A neutral Ni vacancy (V_Ni) in NiCo₅ (#189) (36-atom simulation cell) was studied in DFT-PBEsol, where its mean outward shift of the defect site's first shell of neighbours equals -0.023 Å and its largest shift of a host atom equals 0.037 Å.

Within hybrid DFT (HSE06), a (11-20) slab of InZnAsSe (#160) (8.3-Å-thick slab) is found to have an electron affinity of 3.8 eV.

Within HISS+SOC, a (1 1 0) slab of IrRaNaH₆ (#216) (5.6-Å-thick slab) is found to have a theoretical smallest direct gap of 4.303 eV.

A (1 1 0) slab of SrBaSi (#216) (8.2-Å-thick slab) was studied in DFT-PBEsol, where its surface energy equals 0.6 J/m2.

A Cd atom occupying a Cu lattice site (Cd_Cu) in wurtz-stannite Cu₂MgSiS₄ (1 of 8 replaced) was studied in r2SCAN+rVV10+SOC, where its substitution energy equals 1.7 eV.

Within DFT-PBEsol, a (1 0 0) slab of GaMn₂Ge (#107) (6.8-Å-thick slab) (remark: doubtful) is found to have a mean distance to the nearest neighbour of 2.404 Å, a distance between the film's outermost nuclei of 5.613 Å and a shortest distance between two atoms of 2.313 Å.

A (0 1 0) slab of ZrHfN₂ (#59) (6.8-Å-thick slab) was studied in DFT (r2SCAN), where its work function equals 2.0 eV.

A (11-20) slab of Al₃CuIr₂Ru₂ (#166) (8.4-Å-thick slab) was studied in hybrid DFT (HSE06), where its theoretical band gap equals 0.0 eV.

Within DFT-PBEsol, a (001) thin film of Cr₂W (thickness t ≈ 13 Å) is found to have a density of states within about 0.2 eV of the Fermi level of 0.814 states/eV per atom, a spin polarisation near the Fermi level of 9.07 % and a largest spin moment on one atom of 1.920 μB.

Within DFT-PBEsol, a (0 1 0) slab of Sr₂ZnPBi (#11) (8.9-Å-thick slab) is found to have an electron affinity of 3.2 eV.

A Se atom occupying a N lattice site (Se_N) (site 2 of 4) in InSc₄Y₃N₈ (#115) (1 of 16 replaced) was studied in DFT (r2SCAN), where its lattice constant a equals 4.764 Å, its lattice constant c equals 9.429 Å, its mean distance from the doped site to its 6 nearest neighbours equals 2.546 Å and its change in volume per atom equals 4.277 %.

A (110) thin film of BAs (thickness t ≈ 12 Å) was studied in r2SCAN+D3(BJ), where its theoretical band gap equals 0.4 eV.

A neutral Ga vacancy (V_Ga) (site 3 of 4) in Ga₆P₂As₃Sb (#25) (24-atom supercell, referenced to the pure elements) was studied in optB86b-vdW (remark: doubtful: it includes the strain energy of another functional's geometry), where its defect formation energy equals 3.0 eV.

Within DFT (r2SCAN), a (1 1 1) slab of ThCs₂I₆ (#225) (20.6-Å-thick slab) is found to have an electron affinity of 2.6 eV.

When In2ZnSe4 (I-4) is measured, the band gap is 1.82 eV. In₂ZnSe₄ (#141) was studied in DFT (r2SCAN), where its theoretical widest gap near the Fermi level equals 0.750 eV and its theoretical gap between filled and empty levels equals 0.750 eV.

Within GAM, a (1 1 0) slab of Sc₄AsSe₄ (#87) (12.0-Å-thick slab) is found to have a surface energy of 0.6 J/m2.